{"compound": "trigonal HfSn2S2Se4", "space_group": "P3m1", "method": "HSE06", "theoretical direct band gap [eV]": 1.761}
{"compound": "orthorhombic Sc2SSe2", "space_group": "Immm", "system": "+3% biaxial strain in the (001) plane", "method": "r2SCAN", "theoretical direct band gap [eV]": 1.605}
{"compound": "calcium titanate-type magnesium aluminium oxide", "method": "r2SCANh", "theoretical direct band gap [eV]": 7.094}
{"compound": "trigonal Y2CN2O2", "space_group": "P-3m1", "method": "r2SCAN0", "theoretical direct band gap [eV]": 6.114}
{"compound": "HfO2", "space_group": "P42/nmc", "method": "PBEsol", "theoretical direct band gap [eV]": 4.734, "expt.": "HfO2 (monoclinic, P21/c): smallest direct gap = 5.61 eV (powder, 300 K, diffuse reflectance)"}
{"compound": "hexagonal BaPdO3", "space_group": "P63/mmc", "method": "HSE06", "theoretical direct band gap [eV]": 3.451}
{"compound": "Ga4AsPSb2", "space_group": "I-4", "method": "PBEsol+D3(BJ)", "theoretical direct band gap [eV]": 0.371}
{"compound": "orthorhombic BeZnSeTe", "space_group": "Pmm2", "system": "+1.5% uniaxial strain along [001], other dimensions held", "method": "HSE06", "theoretical direct band gap [eV]": 2.307}
{"compound": "GaAl2N3", "space_group": "P-3m1", "method": "DD-r2SCANH", "theoretical direct band gap [eV]": 6.125, "expt.": "GaAl2N3 (alloy, P63mc): band gap = 4.87 eV (film, optical transmittance and reflectance)"}
{"compound": "triclinic BeCdGeS3O", "space_group": "P1", "system": "+2% biaxial strain in the (010) plane", "method": "mBJ", "theoretical direct band gap [eV]": 3.324}
{"compound": "monoclinic InGaTe3", "space_group": "P21/m", "method": "DD-r2SCANH+SOC", "theoretical direct band gap [eV]": 0.911}
{"compound": "triclinic K2TlBiI4Br2", "space_group": "P1", "method": "HSE06", "theoretical direct band gap [eV]": 2.705}
{"compound": "Ag2ScInS4", "space_group": "I-4", "system": "+1.2% shear strain between [001] and [100]", "method": "vdW-DF-C09", "theoretical direct band gap [eV]": 1.661}
{"compound": "tetragonal Al4CN2O", "space_group": "I-42m", "system": "at 12 GPa", "method": "DD-r2SCANH", "theoretical direct band gap [eV]": 4.367}
{"compound": "monoclinic ordered CdSe0.25Te0.75", "space_group": "Pm", "system": "-1% biaxial strain in the (001) plane", "method": "TPSSh", "theoretical direct band gap [eV]": 1.248}
{"compound": "hexagonal NaGeSb", "space_group": "P63mc", "system": "+2% biaxial strain in the (0001) plane, other dimensions held", "method": "evGW0@r2SCAN", "theoretical direct band gap [eV]": 0.592}